Simulation summary

[PBE] cubic perovskite cesium lead trifluoride, biaxial ε_∥ = +2%, (001) plane: volume = 24.2 Å³ per atom [expt.: unstrained CsPbF3 (Pm-3m): volume = 22.12 Å³/atom (diffraction)]
[MS2] Ti-W compound TiW4 [Fmmm, No. 69], biaxial ε_∥ = +1.6%, (001) plane: density of states within about 0.2 eV of the Fermi level = 0.676 states/eV per atom
[revTPSS] W-Pt compound WPt3 [I4/mmm, No. 139]: density of states within about 0.2 eV of the Fermi level = 0.712 states/eV per atom, mean Fermi velocity = 4.120 10⁵ m/s
[HSE06@PBE] indium aluminum nitride In3AlN4 [C2/m, No. 12], +2% [010] uniaxial strain, lateral dimensions fixed: calculated band gap = 1.18 eV
[RPBE] CoTiO2Br2, 2D sheet (remark: doubtful): electron affinity = 5.67 eV
[MACE-MPA-0 (machine-learned potential)] CoNiGeSi [Pmmm], at 3 GPa: volume = 11.5 Å³ per atom
[PBEsol] indium gallium antimonide InGaSb2 [P3m1, No. 156] (remark: without LO-TO splitting): top optical phonon = 205 cm⁻¹
[revTPSS] Cd3CTe [Pmmm, No. 47], at 4 GPa: density of states within about 0.2 eV of the Fermi level = 0.221 states/eV per atom
[PBEsol] delta-niobium mononitride: volume = 10.6 Å³ per atom [expt.: volume = 10.50 Å³/atom (diffraction)]
[PBEsol+D3] Au2ZnSnTe4 [I-42m], +2.25% shear strain between [110] and [001]: density of states at the Fermi level = 0.214 states/eV per atom
[SevenNet-l3i5 (machine-learned potential)] barium strontium zirconium oxide BaSrZr2O6 [Amm2, No. 38], biaxial ε_∥ = +4.5%, (001) plane: volume = 16.0 Å³ per atom
[PBE+D3(BJ)] TiPtS2Se2 [P2/m, No. 10]: volume = 19.8 Å³ per atom
[PBEsol] GaNbO4 (gallium niobate) [C2/m, No. 12]: volume = 12.4 Å³ per atom [expt.: GaNbO4 (C2): volume = 12.59 Å³/atom (diffraction)]
[PBEsol] ZnO (zinc(II) oxide), under uniaxial strain of +1.5% in the [0001] direction: mean transverse strain = -0.497 %
[rSCAN] rock-salt vanadium monocarbide: volume = 8.9 Å³ per atom [expt.: volume = 9.14 Å³/atom (diffraction)]
[GLLB-SC] Cd3Be3S5Se [P3m1, No. 156], under uniaxial strain of -1% in the [0001] direction: hole mass (harmonic mean over directions) = 0.654 m_e
[GFN1-xTB (tight binding)] CSi9 [I-4m2]: bulk modulus = 103 GPa
[PBE] W-Mo-Co compound WMoCo6 [P-6m2, No. 187], under uniaxial strain of -2% in the [0001] direction: lattice constant a = 5.128 Å, lattice constant c = 4.005 Å, density = 11.53 g/cm³, mean distance to the nearest neighbour = 2.478 Å, shortest distance from Mo to its first shell of neighbours = 2.513 Å, longest distance from Mo to its first shell of neighbours = 2.565 Å
[HSE06@PBE] calcite-type lutetium borate, +2% biaxial strain in (0001), no Poisson relaxation: calculated band gap = 6.83 eV
[GFN1-xTB (tight binding)] Mo3ReS5Se3 [Pm, No. 6], +1.5% biaxial strain in (001), no Poisson relaxation (remark: doubtful: it relaxed to a cell whose proportions differ from the given one's by over 8%): density of states within about 0.4 eV of the Fermi level = 0.285 states/eV per atom, energy relative to the unstrained cell = 3.743 meV/atom, mean in-plane stress, positive in tension = 2.152 GPa
[HSE06] ZrSnP2Cl2, 2D sheet (remark: doubtful): ionization potential = 6.13 eV
[PBEsol] MnOTe [Imm2, No. 44], biaxial ε_∥ = -2%, (001) plane: net moment = 0.00 μB per atom
[PBE] Al3AsSb2 [P-4m2], +0.75% uniaxial strain along [001]: mean electron mass = 0.11 electron masses
[PET-OMat-S (machine-learned potential)] tetragonal PbTiO3 [P4mm], +1.2% biaxial strain in the (100) plane: volume = 14.3 Å³ per atom [expt.: unstrained PbTiO3 (P4mm): volume = 12.66 Å³/atom (90 K, diffraction)]
[PET-OMat-S (machine-learned potential)] IrPd2NiSi4 [Pm]: lowest optical phonon at the zone centre (negative if imaginary) = 92.35 cm⁻¹
[PBE] Nb-Co-Cu compound Nb4Co7Cu [P2/m, No. 10]: density of states within about 0.4 eV of the Fermi level = 1.525 states/eV per atom
[r²SCAN] cadmium magnesium zinc oxide Cd3MgZn2O6 [P31m, No. 157]: energy of formation = -1.56 eV per atom
[PBE] cadmium scandium oxide CdSc2O4 [Fd-3m, No. 227], constrained to the CdIn2O4 lattice: Poisson's ratio (Hill average) = 0.256, longitudinal speed of sound in a polycrystal = 6.276 km/s, transverse speed of sound in a polycrystal = 3.593 km/s, elastic Debye temperature = 487.2 K
[r²SCAN] In6PAs5 [Cm, No. 8], biaxial ε_∥ = -3%, (100) plane: longest distance from As to its first shell of neighbours = 2.626 Å, strain normal to the (100) plane = 3.202 %
[r²SCAN] HoAs [Fm-3m] (remark: not the ground state): net moment = 2.00 μB per atom
[HSE06@PBE] Ga4N3Cl3, 2D sheet, uniaxial strain ε_xx = -1%, x ∥ shortest lattice vector (remark: doubtful): electron affinity = 3.72 eV
[PBE+D3(BJ)] W4Se5Te3 [P3m1, No. 156], biaxial ε_∥ = -1.2%, (0001) plane: lattice constant a = 3.320 Å, lattice constant c = 26.40 Å, density = 9.971 g/cm³, mean distance to the nearest neighbour = 2.580 Å, shortest distance from Se to its first shell of neighbours = 2.534 Å, longest distance from Se to its first shell of neighbours = 2.545 Å